First-principles data

r2SCAN run on LaCuSi2 (R-3m) finished: V/N = 18.9 A^3/atom
PET-OMAD-S (machine-learned potential) run on beta-CuCNS (P63mc) finished: V/N = 16.6 A^3/atom; vs expt.: CuCNS (Pbca): volume = 16.53 Å³/atom (diffraction)
PET-OMat-S (machine-learned potential) run on Mo3RuCN (C2) finished: V/N = 12.1 A^3/atom
OFR2 run on ordered Ba0.5Sr0.5SnS2 (P2/m) (remark: doubtful) finished: hole effective mass mh* harmonically averaged over directions = 0.496 mₑ
MACE-MPA-0 (machine-learned potential) run on ordered Ga0.2Al0.8As (I-4m2) finished: E_form = -0.46 eV per atom
HSE06 run on ordered InP0.5Sb0.5 (I-42d) finished: effective mass of electrons = 0.05 mₑ
PET-OMat-S (machine-learned potential) run on NbO (Pm-3m), +0.5% uniaxial strain along [111] finished: V/N = 12.9 A^3/atom; vs expt.: unstrained NbO (Pm-3m): volume = 12.44 Å³/atom (diffraction)
DD-RSH-CAM run on NaLi2BiBr6 (R3) finished: calculated lowest direct bandgap = 5.461 eV
PET-OMat-S (machine-learned potential) run on VMo5Ni2 (P-4m2) finished: shear modulus (VRH average) = 85.37 GPa, VRH Young's modulus = 227.6 GPa, maximum phonon frequency at Γ (simulation cell) = 288.8 cm^-1, ΔE_mix vs. Pm-3n V3Ni and Pm-3n Mo3Ni = 1.296 meV/atom, Voigt-Reuss-Hill Poisson ratio ν_VRH = 0.333, longitudinal sound speed in the polycrystalline material = 6.006 km/s
PBEsol run on Cu2CoSiSe4 (Fmm2) finished: V/N = 20.0 A^3/atom
PET-OMAD-S+D3(BJ) (machine-learned potential) run on Y2Sc2AlN5 (R3m), -2% uniaxial strain along [1-100] finished: energy relative to the unstrained structure = 4.892 meV/atom, tension-positive uniaxial stress = -6.865 GPa
r2SCAN run on LiAg2Ge (Fm-3m) finished: calculated band gap Eg = 0.00 eV
BEEF-vdW run on Sc2HfCu (P4/mmm), -1% uniaxial strain along [001] finished: lowest zone-centre optic mode frequency (negative when imaginary) = 102.2 cm^-1
rVV10 run on NbPt2Se4Te2 (C2/m) (remark: without LO-TO splitting) finished: highest-frequency Γ mode without LO–TO splitting = 181 cm^-1
rSCAN run on BeHgCdSe3 (Imm2) (remark: doubtful: it includes the strain energy of another functional's geometry) finished: E_form = -0.57 eV per atom
MN12-SX run on Sr2Ge (Fm-3m), -1% uniaxial strain along [111] finished: calculated band gap Eg = 0.75 eV
r2SCAN run on ordered CdSe0.5Te0.5 (I-42d) finished: calculated band gap Eg = 1.03 eV
B1WC run on ordered Sn0.25Si0.75 (P3m1), +1.5% biaxial strain in the (0001) plane, other dimensions held finished: calculated lowest direct bandgap = 0.679 eV
MEAM (force field) run on Pd finished: V/N = 14.7 A^3/atom; vs expt.: volume = 14.71 Å³/atom (diffraction)
SevenNet-0 (machine-learned potential) run on AlAsO4 (Cmmm) finished: lowest zone-centre optic mode frequency (negative when imaginary) = 177.6 cm^-1
PBE0-1/3 run on Ag2CdSiS4 (Pmn21), +3.6% shear strain between [010] and [100] finished: lowest zone-centre optic mode frequency (negative when imaginary) = 35.45 cm^-1
CHGNet 0.3.0 (machine-learned potential) run on FeSi (Pm-3m) finished: V/N = 10.5 A^3/atom
MACE-MPA-0+D3(BJ) (machine-learned potential) run on Sb3AsO2S4 (Cm) finished: maximum phonon frequency at Γ (simulation cell) = 542.3 cm^-1
PBEsol+DMFT run on D019 MoCo3 finished: largest long-lived d-shell local moment in the paramagnetic state = 0.256 μB, maximum instantaneous local moment of a d shell = 1.771 μB, quasiparticle mass enhancement = 1.567